DFT results

## BaGa4Se7 (space group Pc)
DFT-PBE results
cell length a: 7.761 Å
unit-cell edge length b: 6.672 Å
cell parameter along the c axis: 15.063 Å
crystallographic angle β: 120.88 degrees
experiment: a = 7.625, b = 6.511, c = 14.702 Å (X-ray diffraction, on the paper's own axes)

## YbTe (space group Fm-3m)
B3LYP results
V/N: 34.3 Å3/atom
experiment: volume 32.25 Å³/atom (diffraction)

## cubic double perovskite Ba$_{2}$YbTaO$_{6}$
PBEsol+U results
remark: on the crystal relaxed again in that, with a U of 5.4 eV on Yb
ε$_{inf}$: 4.80

## W$_{5}$B$_{21}$ (space group P6$_{3}$/m)
HSE06+D3 results
bulk modulus B: 317 GPa

## BeTe (space group F-43m)
LAK results
aggregate shear modulus: 43.9 GPa
aggregate Young's modulus: 105 GPa
polycrystalline Poisson's ratio ν: 0.192
C$_{11}$: 101 GPa
C$_{12}$: 34.6 GPa
C$_{13}$: 34.6 GPa
experiment: BeTe (F-43m): C11 89 GPa (film, Raman frequencies of folded acoustic phonons)

## Pd (palladium) (space group Fm-3m)
revTPSS results
cell length a: 3.879 Å
experiment: a = 3.89 Å (cubic)

## zinc-blende silicon carbide
DFT-HSE06 results
ε$_{inf}$: 6.37
experiment: electronic permittivity 6.52 (3C, index squared extrapolated to zero photon energy, refractive index extrapolation)

## cubic zirconium dioxide (space group Fm-3m)
DFT-r2SCAN results
zone-center transverse-optic mode frequency ω$_{TO}$: 243 cm⁻¹
experiment: zone-centre TO phonon 354 cm⁻¹ (fluorite)